Q: What does DFT-PBEsol give for MgCdZn2S4 [R3m]?
A: The volume is 21.3 Å³/atom.

Q: What does r²SCAN+SOC give for Ga3AlP3N [Pmm2]?
A: The volume is 17.5 Å³/atom.

Task: estimate the PET-OMAD-S+D3(BJ) (machine-learned potential) result for AlB3N4 [P-43m] (-1.5% [110] uniaxial strain).
Answer: volume 6.8 Å³/atom

Task: estimate the DFT-HSE06 result for Zn2HgGe3As6 [C2].
Answer: volume 23.6 Å³/atom

Q: What does DFT-PBEsol give for Sc2GaZr3N6 [C2/m]?
A: The volume is 11.3 Å³/atom.

Task: estimate the DFT-HSE06 result for Ru3Zn2Si [Cmmm].
Answer: volume 13.0 Å³/atom

Task: estimate the EAM (force field) result for Au3Ag2 [C2/m].
Answer: volume 16.8 Å³/atom

Q: What does DFT-PBEsol give for Sr2SnPbSi [Pm] (-1.2% biaxial strain parallel to (010))?
A: The volume is 29.6 Å³/atom.

Task: estimate the LC-ωPBE result for Ba4P2IBr [P2/m].
Answer: volume 38.9 Å³/atom

Q: What does MACE-MPA-0 (machine-learned potential) give for Cd2Mg3ZnTe6 [P1]?
A: The volume is 34.4 Å³/atom.

Task: estimate the DFT-r2SCAN result for Cd4STe3 [Amm2].
Answer: volume 32.6 Å³/atom

Q: What does MACE-MPA-0 (machine-learned potential) give for Ti4WCu3 [P4/mmm]?
A: The volume is 15.0 Å³/atom.

Task: estimate the DFT (LDA) result for Al2In [Pmmn].
Answer: volume 19.2 Å³/atom

Task: estimate the vdW-DF3-opt2 result for PdAuIn2 [P4/mmm].
Answer: volume 18.9 Å³/atom

Task: estimate the DFT-HSE06 result for Nb4VMo [P-3m1].
Answer: volume 16.6 Å³/atom

Task: estimate the DFT-PBEsol result for Ag4SiGeS6 [Cm].
Answer: volume 21.0 Å³/atom

Q: What does DFT-HSE06 give for BaPd2Ge [R-3m]?
A: The volume is 23.5 Å³/atom.

Task: estimate the DFT-PBEsol result for BeZn3O4 [I-42m] (at p = 2.5 GPa).
Answer: volume 10.1 Å³/atom

Q: What does vdW-DF-cx give for LaIrH6 [R-3m] (-2.4% biaxial strain in the (11-20) plane)?
A: The volume is 8.8 Å³/atom.

Q: What does PET-MAD-S 1.6 (machine-learned potential) give for chalcopyrite magnesium silicon nitride?
A: The volume is 10.6 Å³/atom.

Task: estimate the DFT-PBEsol result for Na2LiInBr4Cl2 [P1].
Answer: volume 27.9 Å³/atom

Q: What does DFT-PBEsol give for CaV2O6 (calcium metavanadate) [C2/m]?
A: The volume is 14.9 Å³/atom.

Q: What does PET-OMAD-S (machine-learned potential) give for Pb5S2Se3 [R3m]?
A: The volume is 35.0 Å³/atom.

Task: estimate the PBEsol+D3(BJ) result for 4H-carborundum (-1.2% biaxial strain parallel to (0001)).
Answer: volume 10.0 Å³/atom
As measured, unstrained SiC (R3m) has a volume of 10.33 Å³/atom (diffraction).